First-principles data

PET-OMAD-S (machine-learned potential) gives rhombohedral Ge3Si5Sn2 [R3m] (P = 0.5 GPa) a mean atomic volume of 23 Å3/atom.
GGA-PBEsol gives rhombohedral yttrium orthoaluminate (YAlO3) [R-3c] (+0.5% strain applied along the [0001] axis) a mean lateral strain ε_lat of -0.086 %.
r²SCAN predicts that tetragonal potassium tetrafluoroargentate(II) (K2AgF4) [I4/mmm] (+1.5% equibiaxial strain in (110), other strain components zero) has a mean NN distance of 2.304 angstrom, a minimum first-shell distance around F of 2.145 angstrom and a maximum distance from F to its first-shell neighbors of 2.250 angstrom.
When unstrained Cu2ZnSnS4 (tetragonal, I-4) is measured, a = 5.436 Å and the density is 4.49 g/cm³ (directly measured density). GGA-PBEsol gives kesterite CZTS (+1% (001) biaxial strain) a length of lattice vector a of 5.436 angstrom, a unit cell dimension c of 10.63 angstrom, a volumetric mass density of 4.646 g/cm^3, a mean NN distance of 2.312 angstrom, a minimum first-shell distance around Cu of 2.286 angstrom and a maximum distance from Cu to its first-shell neighbors of 2.288 angstrom.
MACE-MPA-0 (machine-learned potential) predicts that orthorhombic MnO4Ti [Cmmm] (remark: not the ground state; without LO-TO splitting) has a highest optical phonon frequency at Γ of 689 cm^-1.
GGA-PBEsol predicts that O3-NaO2Rh (+3% equibiaxial strain in (0001), other strain components zero) has a static dielectric constant of 12.
In the lab, TiO2 (I41/amd) shows a band gap of 3.4 eV. GW (G0W0@PBE) predicts that tetragonal titanium dioxide (TiO2) [P42/nmc] has a theoretical band-gap energy of 3.8 eV.
PET-MAD-S 1.6 (machine-learned potential) gives orthorhombic MgO2Zn [Pmc21] (+1.6% strain applied along the [100] axis) (remark: without LO-TO splitting) a highest optical phonon frequency at Γ of 559 cm^-1.
SevenNet-l3i5 (machine-learned potential) gives tetragonal Al2AsN [P-4m2] (remark: doubtful: it relaxed to a cell whose proportions differ from the given one's by over 8%) a mean atomic volume of 16 Å3/atom.
GGA-PBE gives hexagonal BaIr6NbSi4 [P6/mmm] (remark: doubtful) a density of states within about 0.4 eV of the Fermi energy of 0.614 states/eV per atom.
HSE06@PBE predicts that rhombohedral Ba2LaO6Sb [R-3] has a theoretical lowest direct band-gap energy E_dir of 6.026 eV.
PET-OMAD-S (machine-learned potential) gives ZrPbTe4 [Cmc21] (remark: doubtful: it includes the strain energy of another functional's geometry) an E_form of -0.5 eV per atom.